DFT results

## Li4NaNBr2 (space group R-3m), (11-20)-oriented surface, thickness t = 3.8 Å
r²SCAN+D3(BJ)-ATM results
ionisation energy: 3.2 eV

## SnRhY2 (space group P21/m)
TM results
density of states within about 0.2 eV of the Fermi energy: 0.504 states/eV per atom

## SrCaSi (space group P31m), neutral Sr-on-Ca antisite, 27-atom cell, from the pure elements
GAM results
remark: doubtful: it includes the strain energy of another functional's geometry
formation energy E_f: 0.4 eV

## Sn6Ti3S6P2Se10 (space group Cm), middle dopant pair
r²SCAN+D3(BJ) results
remark: doubtful: it includes the strain energy of another functional's geometry
pairwise interaction energy ΔE_int (positive = repulsive): -0.173 eV

## MoSc2Si2 (space group P4/mbm), (100)-oriented surface, thickness t = 13.3 Å
r²SCAN results
density of states within about 0.2 eV of the Fermi energy: 0.678 states/eV per atom

## Ag5AuY6 (space group P2/m)
GGA-PBEsol results
remark: doubtful: it relaxed to a cell whose proportions differ from the given one's by over 8%; without LO-TO splitting
highest Γ-point phonon frequency: 163 cm^-1

## MgCdZn4O6 (space group P3), neutral Cd interstitial, 36-atom cell
HSE results
calculated largest energy gap near the Fermi level: 1.791 eV
calculated energy gap between occupied and unoccupied states: 0.000 eV

## Zn2Au2Ti (space group Cmcm), (010)-oriented surface, thickness t = 8.6 Å
HSE results
calculated E_g: 0.0 eV

## GaFe2B2 (space group Cmmm)
r²SCAN results
density of states within about 0.4 eV of the Fermi energy: 0.260 states/eV per atom
spin polarization around the Fermi energy: -5.15 %
maximum spin magnetic moment on a single atom: 1.614 μ_B

## ZrSc3 (space group P-6m2), (11-20)-oriented surface, thickness t = 6.5 Å
r²SCAN+SOC results
remark: doubtful: it includes the strain energy of another functional's geometry
specific surface energy: 1.4 J/m2

## tin(II) bromide (SnBr2) (space group Pnma), point defect V_Br⁰ (2-fold site), calculated in a cell of 24 atoms
HSE results
calculated largest energy gap near the Fermi level: 1.584 eV
calculated energy gap between occupied and unoccupied states: 0.929 eV
total magnetization of the cell: 1 μ_B
maximum spin magnetic moment on a single atom: 0.182 μ_B
experiment: undoped SnBr2 (Pnma): band gap 3.4 eV (powder, 300 K, diffuse reflectance)

## Sn3Zr2Se10 (space group C2/m), two-dimensional (2D) nanosheet, 2L
HSE06+D3 results
cleaving energy: 0.2 J/m2

## LiPoO2Br (space group P21/m), (001)-oriented surface, thickness t = 14.4 Å
HSE results
specific surface energy: 0.8 J/m2

## Rh4RuHf5 (space group P4/mmm)
GGA-PBEsol results
volume: 17 Å^3/atom

## LiNaH2S2 (space group C2), point defect As_S, substituted fraction x = 1/8
DD-RSH-CAM results
calculated energy gap between occupied and unoccupied states: 3.142 eV
total magnetization of the cell: 1 μ_B

## CaMgSc4O8 (space group R3m), Bi substituting for Ca, 1 in 4
DFT-LDA results
calculated largest energy gap near the Fermi level: 2.770 eV
calculated energy gap between occupied and unoccupied states: 0.000 eV

## Cd8S7Se (space group R3m), point defect S_i⁰, calculated in a cell of 48 atoms
HSE12 results
calculated largest energy gap near the Fermi level: 1.252 eV
calculated energy gap between occupied and unoccupied states: 1.252 eV

## BiNiLaBaO6 (space group Cm), point defect P_Bi, substituted fraction x = 1/4
r²SCAN results
remark: doubtful: the cells may be in different spin or electronic states, so their differences needn't come from the stated change
substitution energy: -5.1 eV

## Pt3Cr (space group I4/mmm), point defect O_i⁰, calculated in a cell of 32 atoms
DFT-LDA results
density of states within about 0.4 eV of the Fermi energy: 1.054 states/eV per atom
total magnetization of the cell: 0.003 μ_B
maximum spin magnetic moment on a single atom: 1.964 μ_B

## CuSr, slab cut parallel to the (11-20) plane, film thickness ~8 Å
r²SCAN results
density of states within about 0.2 eV of the Fermi energy: 0.498 states/eV per atom

## Cu4ScP2 (space group P42/mnm), point defect Cu_Sc⁰, calculated in a cell of 28 atoms
HSE results
density of states within about 0.4 eV of the Fermi energy: 0.186 states/eV per atom

## Zn3Ti9CN2 (space group P-3m1)
HSE results
remark: doubtful: it includes the strain energy of another functional's geometry
ΔH_f: -0.8 eV per atom

## VZr3HfN5 (space group I4mm), (110)-oriented surface, thickness t = 4.5 Å
GGA-PBEsol results
remark: not the ground state
density of states within about 0.2 eV of the Fermi energy: 0.585 states/eV per atom
spin polarization around the Fermi energy: 16.52 %
maximum spin magnetic moment on a single atom: 0.608 μ_B

## Nb3Si2 (space group P4/mbm), point defect Ta_Nb (6-fold site), substituted fraction x = 1/18
r²SCAN results
density of states within about 0.4 eV of the Fermi energy: 0.541 states/eV per atom